{"formula": "CoCdIn2", "sg": "P42/mnm", "case": "(112) surface, no spin", "xc": "RPBE", "surface energy σ [J/m^2]": 0.7}
{"formula": "Ti5Rh6In", "sg": "P2/m", "xc": "r²SCAN+rVV10", "elongation ratio of the Wulff shape": 1.04, "flatness of the Wulff construction": 1.09, "relative area of the most exposed facet family in the Wulff construction [%]": 30.3, "weighted surface energy γ̄ (Wulff shape) [J/m^2]": 2.00, "ΔE_f (5 nm particle) [eV/atom]": -0.542, "ECS sphericity": 0.91}
{"formula": "TlTaS₃", "sg": "Pnma, no. 62", "xc": "evGW0", "computed band gap [eV]": 1.2, "measured": "band gap 0.78 eV (chain structure of edge-sharing double octahedra, powder, optical measurement)"}
{"formula": "Ti₂TcOs", "sg": "Fm3̄m, no. 225", "xc": "r²SCAN+rVV10", "volume [Å3/atom]": 15}
{"formula": "Ag₅Al₄", "sg": "P1̄, no. 2", "xc": "r2SCAN meta-GGA", "volume [Å3/atom]": 16}
{"formula": "ZnW₂O₆", "sg": "Pmn2₁, no. 31", "xc": "r²SCAN+U", "ρ [g/cm³]": 8.41, "energy above the convex hull of competing phases [meV/atom]": 115}
{"formula": "V₂IrB₂(110) surface", "sg": "Pnnm, no. 58", "xc": "DFT (PBEsol)", "work function φ [eV]": 4.5}
{"formula": "Ni2VGa", "sg": "Fm-3m", "case": "(110) surface, no spin", "xc": "r2SCAN meta-GGA", "surface energy σ [J/m^2]": 2.0}
{"formula": "B19 MoIr(011) surface", "sg": "Pmma, no. 51", "xc": "DFT-LDA", "surface energy σ [J/m^2]": 3.3}
{"formula": "Ca2AgAl", "sg": "Cmcm", "xc": "r2SCAN meta-GGA", "ρ [g/cm³]": 3.51, "energy above the convex hull of competing phases [meV/atom]": 47, "cohesive energy (E_coh) [eV/atom]": 2.92, "Fermi-level density of states [per eV per atom]": 0.61}
{"formula": "Hg₂ZnTe₂S", "sg": "Cmc2₁, no. 36", "xc": "r²SCAN+rVV10", "volume [Å3/atom]": 29}
{"formula": "Ru3Al2B2", "sg": "Cmmm", "xc": "r2SCAN meta-GGA", "ρ [g/cm³]": 8.08, "energy above the convex hull of competing phases [meV/atom]": 81, "cohesive energy (E_coh) [eV/atom]": 6.00, "Fermi-level density of states [per eV per atom]": 0.35}